1. Sn2ClF7 (P4mm): r2SCAN+rVV10 volume 15.7 Å³/atom
2. α-NaN3: r2SCAN+rVV10 volume 13.5 Å³/atom
3. Cs3Sb2I9 (P-3m1): r2SCAN+rVV10 volume 45.1 Å³/atom [experimental value: volume 45.73 Å³/atom (diffraction)]
4. KLaW2O8 (I-4): DFT-r2SCAN volume 14.8 Å³/atom
5. LuFe2Ge2 (P4/nmm): DFT-r2SCAN volume 16.1 Å³/atom
6. KB2PO6 (P21): DFT-r2SCAN volume 10.7 Å³/atom
7. RuP4H4 (C2221): DFT-r2SCAN volume 12.0 Å³/atom
8. CsNaAg2Te2 (P-6m2): r2SCAN+rVV10 volume 31.3 Å³/atom
9. CaY2H6 (Immm): DFT-PBE volume 12.2 Å³/atom
10. CaPt6B4 (P-3m1), no spin: DFT-r2SCAN volume 15.5 Å³/atom
11. BaCuSeF (Cmme): DFT-HSE06 volume 22.7 Å³/atom
12. IrSbS (P21/c), spin polarization neglected: DFT-r2SCAN volume 19.3 Å³/atom [experimental value: IrSbS (Pca21): volume 18.23 Å³/atom (diffraction)]
13. NaPbBrF2 (Cmcm): r2SCAN+rVV10 volume 19.7 Å³/atom
14. InAlPoTe4 (I-4): r2SCAN+rVV10 volume 33.9 Å³/atom
15. Sm3Bi2 (I4/mmm): DFT-r2SCAN volume 32.0 Å³/atom
16. Ti5Mo5Ge2B4 (Cm): DFT-r2SCAN volume 13.0 Å³/atom